DFT results

Calculations on Ru<sub>2</sub>Si<sub>3</sub> (space group P-3m1) with GGA-PBEsol yield a V/N of 14 Å^3/atom. Experiment gives Ru2Si3 (P-4c2) a volume of 13.47 Å³/atom (diffraction).